Crystal; Symmetry; Case; Functional; Remark; Result; observed
TaTi; Cmmm; -2.4% uniaxial strain along [100]; GGA-PBE; -; "mean density of states in a window of roughly ±0.2 eV centred on EF 1.772 states/eV per atom; mean carrier speed at the Fermi energy 3.519 10⁵ m/s; ΔE vs. the undeformed cell 2.072 meV atom⁻¹; uniaxial stress σ (positive in tension) -1.681 GPa"; -
Ir₃Ta; Pm3̄m; on the lattice of CrIr3; GGA-PBEsol; -; "mean density of states in a window of roughly ±0.2 eV centred on EF 0.316 states/eV per atom; mean carrier speed at the Fermi energy 6.866 10⁵ m/s"; -
CuIr; R3̄m; started as CuPt type; RPBE; -; "mean density of states in a window of roughly ±0.2 eV centred on EF 1.254 states/eV per atom; mean carrier speed at the Fermi energy 3.353 10⁵ m/s"; -
NiPt; P4/nmm; -; GGA-PBE; -; "mean density of states in a window of roughly ±0.2 eV centred on EF 1.450 states/eV per atom; mean carrier speed at the Fermi energy 2.795 10⁵ m/s; spin polarisation near the Fermi level -49.11 %; max. atomic spin moment ms 0.729 Bohr magnetons; isotropically averaged Drude plasma energy 6.303 eV; ħω_p,ab 6.663 eV"; Ni0.5Pt0.5 (alloy, Fm-3m): ordered moment 0.28 μB (for Ni, magnetic diffuse neutron scattering)
V₂S₅; Cmmm; at 1.5 GPa; GGA-PBE; -; "mean density of states in a window of roughly ±0.2 eV centred on EF 0.517 states/eV per atom; spin polarisation near the Fermi level 16.31 %; max. atomic spin moment ms 0.599 Bohr magnetons"; -
WMg₃S₆; Fm3̄m; -; GGA-PBEsol; -; mean density of states in a window of roughly ±0.2 eV centred on EF 0.525 states/eV per atom; -
ordered Zr₀.₅Ti₀.₅Ge; P2/m; -; GGA-PBE; -; "mean density of states in a window of roughly ±0.2 eV centred on EF 0.505 states/eV per atom; mean carrier speed at the Fermi energy 3.511 10⁵ m/s"; -
SnRuSr₂O₆; I4/m; -1.2% uniaxial strain along [100]; GGA-PBE; not the ground state; "mean density of states in a window of roughly ±0.2 eV centred on EF 0.452 states/eV per atom; spin polarisation near the Fermi level -99.74 %; max. atomic spin moment ms 1.409 Bohr magnetons; ΔE vs. the undeformed cell 1.202 meV atom⁻¹; uniaxial stress σ (positive in tension) -1.889 GPa"; -